Compound; Space group; System; measured; Functional; Result
SiHBr; P21/m; -; -; r2SCAN+D4; volume 24.4 Å³/atom
GeSi2O6; No. 144; -; -; HSE06; computed band gap 6.58 eV
zinc blende CuBr; -; -; band gap 3.08 eV; r2SCAN+rVV10; computed least direct gap 0.88 eV
MoAlB MAB phase; -; -; -; r2SCAN; "share of sunlight that a flat surface absorbs 53 %; plasmonic quality −ε1/ε2 at 532 nm 0.00; reflectance at 532 nm 46 %; transmittance of daylight through a film 10 nm thick 24 %"
ScHfAl; No. 194; -; -; r2SCAN; volume 20.3 Å³/atom
Cs2Ni3S4; Fmmm; -; -; r2SCAN+rVV10 with independent particles and HSE06's gap; "electronic permittivity by independent particles 5.67; spread of the onset of absorption between polarisations 0.66 eV; limiting solar efficiency of a film 500 nm thick 5.6 %; absorption coefficient at 589 nm 0.00 per μm"
Nd2Ni3As4; No. 21; -; -; a learned potential, Reuss's bound at 300 K, on a structure that the potential relaxed and DFT didn't; Reuss bulk modulus at 300 K by a learned potential 108.9 GPa
SrH2; No. 225; -; -; an optimally tuned hybrid (PBE-based); "tuned share of exact exchange at short range 41.5 %; spread of the Wannier function that it's tuned on 1.70 Å²"
Nb2ReRh; No. 225; -; -; r2SCAN; "largest atomic moment 0.57 μB; magnetisation 0.00 T; size of the spin polarisation at Fermi level 0.0 %; lead of parallel spins over the best other order -17.2 meV per magnetic atom"
SrAu2Ga5; No. 99; -; -; r2SCAN+rVV10; volume 19.9 Å³/atom
Li2CaSiO4; No. 26; -; -; r2SCAN; electronic permittivity by r2SCAN 2.85
KInO2; R-3m; -; -; optB86b-vdW; "density 5.29 g/cm³; energy above competing phases -124 meV/atom"
paraelectric LiNbO3; -; -; LiNbO3 (R3c): smallest direct gap 3.9 eV (single crystal, 298 K, direct transition); r2SCAN; computed least direct gap 3.09 eV
Ba2B3S6I; No. 155; -; -; HSE06; static dielectric constant 6.6
AuCu3-type PrSn3; -; -; volume 26.37 Å³/atom (diffraction); PBEsol; volume 26.3 Å³/atom
KScO2; No. 166; -; -; r2SCAN+rVV10; volume 13.5 Å³/atom
CoScTe; No. 216; -; -; r2SCAN+rVV10; formation energy -0.79 eV/atom
NiHfS2; P-3m1; -; -; r2SCAN+rVV10; volume 17.0 Å³/atom
SrIn2P2; P63/mmc; -; -; r2SCAN; "density 4.77 g/cm³; energy above competing phases -72 meV/atom; cohesive energy 3.46 eV/atom"
Ti3Ga4; No. 127; -; -; r2SCAN; volume 16.7 Å³/atom
CaMg2Si3; No. 191; wavelength: 250, thickness: 10; -; PBEsol, from the optical spectrum; plasma energy of the free electrons 6.44 eV
Bi2UO6; P-3m1; -; -; r2SCAN+rVV10; "density 10.09 g/cm³; energy above competing phases 7 meV/atom; cohesive energy 5.40 eV/atom"
Cu2ZnSnS4; I-42m; -; Cu2ZnSnS4 (I-4): volume 20.02 Å³/atom (293 K, diffraction); r2SCAN; volume 19.8 Å³/atom
YZnGa; No. 187; -; -; LDA; formation energy -0.65 eV/atom